First-principles data

DFT-r2SCAN predicts that Ca4Au (Pm-3m) has a density of states within about 0.2 eV of the Fermi level of 0.949 states/eV per atom.
HSEsol+SOC predicts that MgZn4S4Te (R3m, No. 160) has a calculated band gap of 0.82 eV.
DFT-r2SCAN predicts that LaHf2Ga2 (I4/mmm, No. 139) has a density of 9.055 g/cm³, a mean distance to the nearest neighbour of 2.819 Å, a lattice constant a of 4.346 Å, a lattice constant c of 12.34 Å and a mean distance from the Hf site to its 8 nearest neighbours of 2.949 Å.
DFT-HSE06 predicts that BaBePH (P3m1, No. 156) has a calculated smallest direct gap of 2.766 eV.
PBEsol+D3(BJ) gives SrPbP (P4/nmm, No. 129) (at 4.5 GPa) a density of states within about 0.2 eV of the Fermi level of 0.248 states/eV per atom.
r2SCAN+rVV10 predicts that MgCd2Hg2O5 (P1) has an energy of formation of -1.15 eV per atom.
DFT-HSE06 predicts that Ag2In2SeS3 (C2) has a volume of 25.6 Å³ per atom.
DFT (LDA) predicts that Co2AlSi (Fm-3m) has a net moment of 0.23 μB per atom.
PET-OMat-S (machine-learned potential) predicts that Rb2YBiTe4 (P2/m) (remark: without LO-TO splitting) has a top optical phonon of 154 cm⁻¹.
DFT-r2SCAN predicts that Ru4Al9In3 (P2/m) has a highest zone-centre vibration of the computed cell of 408.0 cm⁻¹.
PET-OMat-S (machine-learned potential) gives PdAu3 (I4/mmm, No. 139) an energy of formation of -0.10 eV per atom. Experimentally, PdAu3 (alloy, Fm-3m) has a formation enthalpy of -32 kJ/mol, or -0.082 eV/atom (298 K, direct reaction calorimetry).
DFT-r2SCAN predicts that AgCuAl4 (P4/mmm, No. 123) has a lowest optical phonon at the zone centre (negative if imaginary) of 131.8 cm⁻¹.
MACE-MPA-0 (machine-learned potential) predicts that BeAg2SnTe3Se (P1, No. 1) has a bulk modulus of 41 GPa.
HSE12s predicts that PbBrI (R-3m) (+2% biaxial strain in the (0001) plane, other dimensions held) has a calculated band gap of 2.81 eV.
PET-OMat-S (machine-learned potential) predicts that CuAsSe (P-3m1, No. 164) has a volume of 22.1 Å³ per atom. Measurements on CuAsSe (Pbcn) find a volume of 21.29 Å³/atom (diffraction).
vdW-DF-cx gives KTl2NbSe4 (I-42m) (remark: doubtful) a mean electron mass of 0.97 electron masses.
DFT-r2SCAN predicts that TaW3Mo4 (Pmmm, No. 47) (+1.5% (100) biaxial strain, out-of-plane dimension fixed) has a lowest optical phonon at the zone centre (negative if imaginary) of 95.77 cm⁻¹.
DSH predicts that SnSiO4 (I-4, No. 82) (at 10 GPa) has a calculated band gap of 6.13 eV.
PBEsol+DMFT predicts that Ba2FeO2F2 (I4/mmm) has a largest lasting moment of a d shell in the paramagnet of 3.815 μB and a largest instantaneous moment of a d shell of 3.843 μB.
HSE06+D3(BJ) gives Ti3SeS5 (P31m, No. 157) a volume of 18.3 Å³ per atom.
DFT-PBEsol predicts that Cr8Al3B (P422, No. 89) has a volume of 11.8 Å³ per atom.
revTPSS gives Ga2BSb3 (P3m1, No. 156) (remark: doubtful: it includes the strain energy of another functional's geometry) an energy of formation of 0.21 eV per atom.
DFT-r2SCAN predicts that BaTa2O6 (P-31m) (-3% biaxial strain in the (11-20) plane) has a lowest optical phonon at the zone centre (negative if imaginary) of 27.07 cm⁻¹, a mean electronic relative permittivity of 3.782 and a long-wavelength refractive index (mean over directions) of 1.945.
DFT (LDA) gives K2HSBr (P21/m) an energy of formation of -1.43 eV per atom.